Simulation summary

| Formula | Space group | System | Functional | Remark | Volume [Å³ per atom] | experiment |
|---|---|---|---|---|---|---|
| stannite-type Cu2HgSnSe4 | - | - | PBEsol | - | 24 | volume = 24.25 Å³/atom (diffraction) |
| FeSb2S4 | Pnma | at 6 GPa | PBEsol | doubtful | 17 | FeSb2S4 (Pnma) at ambient pressure: volume = 21.77 Å³/atom (diffraction) |
| ZnGeTe2 | R-3m | - | PBEsol | - | 24 | - |
| fluorite-type tin dioxide | - | - | LDA | - | 11 | SnO2 (P42/mnm): volume = 11.92 Å³/atom (diffraction) |
| MgCrFe4O8 | Imm2 | - | PBE+U | - | 11 | - |
| TiReS4 | P-6m2 | - | rev-vdW-DF2 | - | 18 | - |
| TiMoN2 | Pmma | - | PBE | - | 10 | - |
| T-lanthanum cuprate | I4/mmm | +3% biaxial strain in the (001) plane | PBE | - | 14 | unstrained La2CuO4 (Cmce): volume = 13.58 Å³/atom (diffraction) |
| MnFePd3Ni3 | P-4m2 | - | PBEsol | - | 13 | - |
| Al3PAsSb | P3m1 | -1% uniaxial strain along [11-20] | PBE | - | 25 | - |
| CuPt-ordered In0.5Ga0.5Sb | - | - | SevenNet-l3i5 (machine-learned potential) | - | 33 | - |
| B2 CoFe | Pm-3m | - | LDA | - | 11 | volume = 11.66 Å³/atom (diffraction) |
| ordered Hf0.5Zr0.5O2 | I4_1/a | -1% uniaxial strain along [001] | SevenNet-l3i5 (machine-learned potential) | - | 11 | - |
| Mg6PAs3 | R-3m | - | PBEsol | - | 23 | - |
| Fe6NiO8 | P-1 | - | PBE+U | - | 11 | - |
| RbAuC2N2 | R-3 | -1.6% biaxial strain in the (0001) plane | revPBE | - | 29 | unstrained RbAuC2N2 (C2/c): volume = 22.07 Å³/atom (diffraction) |
| Hf2S3O | P2_1 | -0.8% biaxial strain in the (100) plane | PBE | - | 19 | - |
| Pt10AuAlP2 | Pmmm | +1.5% biaxial strain in the (001) plane | PBE | - | 16 | - |
| NaCuBr2 | R-3m | - | r2SCAN | - | 22 | - |
| Ag2HgBi | F-43m | - | revPBE | - | 24 | - |
| MgZnSiO4 | Imma | +2.4% uniaxial strain along [010] | rigid-ion Morse (force field) | - | 10 | - |
| SrCaAsI | Pmm2 | - | PET-OMat-S+D3(BJ) (machine-learned potential) | - | 43 | - |
| w-aluminum nitride | - | - | r2SCAN+D4 | - | 10 | volume = 10.43 Å³/atom (diffraction) |
| Sr2ZrTiO6 | I4/m | at 6 GPa | PBE | - | 13 | - |
| Zn4Bi2S | P4/mmm | - | MACE-MPA-0 (machine-learned potential) | - | 25 | - |
| rock-salt yttrium monosulfide | - | - | r2SCAN | - | 21 | volume = 20.65 Å³/atom (diffraction) |
| ordered In0.5Ga0.5As0.5Sb0.5 | R3m | -1% biaxial strain in the (0001) plane | PBE | - | 30 | - |
| Ag2CuSn | P3m1 | at 2.5 GPa | PET-OMat-S (machine-learned potential) | - | 18 | - |
| ordered GaP0.8As0.2 | R3m | - | PBEsol | - | 21 | - |
| YTlBr4 | Cmmm | +1.5% uniaxial strain along [001] | LDA | - | 35 | - |
| lead metaniobate | R3 | +1% biaxial strain in the (0001) plane | PBE | - | 15 | unstrained PbNb2O6 (R3m): volume = 13.62 Å³/atom (diffraction) |
| RuIr | P4/mmm | - | PW91 | - | 14 | - |